DFT results

Y2Cu2GeSn [P3m1] was studied in HISS, where its density of states within about 0.2 eV of the Fermi level equals 0.096 states/eV per atom.
Within GGA-PBEsol, a neutral P vacancy in CrVO4-type PVO4 [Cmcm] (36-atom cell, from the pure elements) (remark: not the ground state) is found to have a formation energy of 3.2 eV.
Within optPBE-vdW, a neutral Co vacancy in CoSi4 [P3121] (30-atom cell) (remark: doubtful: the average over energy may be far from the value at the Fermi level itself, and can even change the other way) is found to have a density of states within about 0.4 eV of the Fermi level of 0.302 states/eV per atom.
Within HSE, a Mg-for-Zn substitution in chalcopyrite SnZnSb2 (1 out of 10) is found to have a computed widest gap near the Fermi level of 0.617 eV and a computed gap between filled and empty levels of 0.617 eV. As measured, undoped SnZnSb2 (I-42d) has a band gap of 0.4 eV.
Ga6Se5S [Cm] was studied in rVV10, where its computed band gap equals 0.4 eV.
Within r²SCAN, neutral Fe on the Co site in Co2RhFe3 [P4/mmm] (periodic cell with 24 atoms) is found to have a density of states within about 0.4 eV of the Fermi level of 0.487 states/eV per atom, a spin polarisation near the Fermi level of -47.96 %, a net spin moment of the cell of 56.44 μB and a largest spin moment on one atom of 3.269 μB.
Within GGA-PBEsol, the AlMoNbTi(110) surface [P4mm] (6.9 Å thick) is found to have a density of states within about 0.2 eV of the Fermi level of 1.026 states/eV per atom.
Sb substituting for Te (site 3 of 3) in Ag2SnTe3 [Cc] (16.7% Sb) was studied in r²SCAN, where its lattice constant a equals 7.884 Å, its lattice constant b equals 13.63 Å, its lattice constant c equals 7.822 Å, its mean distance from the doped site to its 4 nearest neighbours equals 2.713 Å and its change in volume per atom equals -1.159 %.